According to LDA, YScGaN3 (space group P3m1) (+1% uniaxial strain along [1-100]) has a volume of 11.4 Å³ per atom.
According to r²SCAN, Ti3Cu (space group P4/mmm) (remark: without LO-TO splitting) has a highest zone-center phonon frequency of 269 cm⁻¹.
At the HSE06+D3(BJ) level, SnGe3S8 (space group C2/m) shows a calculated band gap of 1.43 eV.
According to r²SCAN, AuIn2SbTe2 (space group I-4m2) (on the lattice of AgIn2SbTe2) has a mean distance to the nearest neighbour of 2.797 Å and a mean distance from the Au site to its 4 nearest neighbours of 2.756 Å.
According to r²SCAN, LaNbSi3 (space group P6_3/mmc) has a volume of 19.6 Å³ per atom.
At the r2SCAN+SOC level, Ga6P2AsSb3 (space group P3m1) (+1.2% uniaxial strain along [0001]) shows a calculated band gap of 0.00 eV.
At the GGA-PBEsol level, Ba3Sr3P3ICl2 (space group Cm) (-3.6% biaxial strain in the (001) plane) shows a lowest optical phonon at the zone centre (negative if imaginary) of 58.62 cm⁻¹.
In the lab, unstrained Ba2InO3F (P4/nmm) shows a band gap of 4.28 eV (powder, diffuse reflectance). At the GW (G0W0 from HSE06) level, Ba2InO3F (space group P4/nmm) (-1% biaxial strain in the (001) plane) shows a calculated band gap of 4.20 eV.
According to MACE-MPA-0 (machine-learned potential), ZrPdAuZn (space group F-43m) has a formation energy of -0.54 eV per atom.
At the r²SCAN level, Sc2HfAu2 (space group P-3m1) shows a density of states within about 0.2 eV of the Fermi level of 0.930 states/eV per atom, a Drude plasma energy (mean over directions) of 2.935 eV, a Drude plasma energy (in the basal plane) of 3.255 eV, a Drude plasma energy (along c) of 2.159 eV, a resistivity times mean free path, ρλ (mean over directions) of 19.37 10⁻¹⁶ Ω m² and a resistivity times mean free path, ρλ (in the basal plane) of 16.29 10⁻¹⁶ Ω m².
According to r²SCAN, moncheite (platinum ditelluride) has a density of states within about 0.4 eV of the Fermi level of 0.370 states/eV per atom.
At the vdW-DF-cx level, LiAlSi2O6 (space group C222) shows a calculated smallest direct gap of 5.533 eV.
At the r²SCAN level, Rb2ThCl4IBr (space group Cm) shows a lowest optical phonon at the zone centre (negative if imaginary) of 21.88 cm⁻¹.
According to HSE03, dititanium nitride (space group P-3m1) (+3.6% shear strain between [11-20] and [1-100]) has a density of states within about 0.2 eV of the Fermi level of 0.752 states/eV per atom, a mean Fermi velocity of 2.846 10⁵ m/s, an energy relative to the unstrained cell of 8.447 meV/atom and a shear stress of 6.109 GPa.
At the GGA-PBEsol level, Hf2CuNi3Al2 (space group P-4m2) shows a bulk modulus of 167 GPa.
In the lab, ScLaO3 (Pnma) shows a refractive index of 2.11 (film, ellipsometry at 400 nm). At the HSE06+BSE level, ScLaO3 (space group C2/c) shows a refractive index at 589 nm with excitons of 2.193.
According to r²SCAN, RbLaO2 (space group P6_3/mmc) has a calculated smallest direct gap of 4.078 eV.
At the r²SCAN level, Ta2NiIrPt2Zn2 (space group C222) (+0.8% biaxial strain in the (001) plane) shows a lattice constant a of 5.669 Å, a lattice constant b of 7.450 Å, a lattice constant c of 5.590 Å, a density of 15.95 g/cm³, a mean distance to the nearest neighbour of 2.709 Å and a shortest distance from Pt to its first shell of neighbours of 2.699 Å.
At the GW (G0W0 from r2SCAN) level, CsRb2Au3P2 (space group R-3m) shows a calculated smallest direct gap of 1.925 eV.
At the HSE level, Cs2PbCl3I (space group I4mm) shows a calculated band gap of 3.32 eV.
According to GGA-PBEsol, Sc2InAl2N5 (space group C2/m) has a mean electronic relative permittivity of 7.871 and a long-wavelength refractive index (mean over directions) of 2.805.
According to HSE, Al3BP4 (space group R3m) has a calculated band gap of 1.85 eV.
At the GGA-PBEsol level, Fr2Na3ICl4 (space group Cm) shows a highest zone-centre vibration of the computed cell of 218.3 cm⁻¹ and an energy of mixing from Fr2Na3I5 and Fr2Na3Cl5 in the C2/m structure of 17.65 meV/atom.
At the GGA-PBEsol level, In2S2Se (space group I4_1md) shows a mean electronic relative permittivity of 5.213, a long-wavelength refractive index (mean over directions) of 2.283 and a birefringence (extraordinary less ordinary index) of -0.074.